Computed values

InCu2Eu2 [Immm] | r2SCAN | min. optical phonon freq. at Γ (imag. as negative): 86.43 cm⁻¹
Ag2SiSe3 [Cmc21] | HSE06 | ΔEf: -0.36 eV atom⁻¹
TiSi4C5 [Imm2] | AK13 | electron band mass: 0.48 m_e
In3Ga4P6As [R3m] | PBEsol | calculated bandgap energy: 0.65 eV
AgCu2 [P63/mmc] | PBEsol | ΔEf: 0.12 eV atom⁻¹
ZnIr2V [P4/mmm] | OFR2 | volume per atom: 13.6 Å³ per atom
rock-salt ZnO [Fm-3m], uniaxially strained by +1% along [001] | PET-OMat-S (machine-learned potential) (remark: without LO-TO splitting) | ω_max(Γ): 226 cm⁻¹ [experiment: unstrained ZnO (P63mc): highest zone-centre phonon 551.7 cm⁻¹ (single crystal, 10 K, inelastic neutron scattering)]
HgLi2Te2 [I4/mmm] | r2SCAN | calculated smallest direct gap: 0.804 eV
CsIF [I4/mmm] | HSE06 | volume per atom: 35.3 Å³ per atom
Ag2BiGaS4 [I-4] | PBEsol | min. optical phonon freq. at Γ (imag. as negative): 21.57 cm⁻¹ | relative permittivity εr (electronic contribution, averaged over directions): 8.528 | mean long-wavelength refractive index: 2.920
SnY6SiC2 [Fm-3m] | LDA | volume per atom: 21.4 Å³ per atom
InBi [F-43m] | LDA | DOS within ~0.4 eV of EF: 0.116 states/eV per atom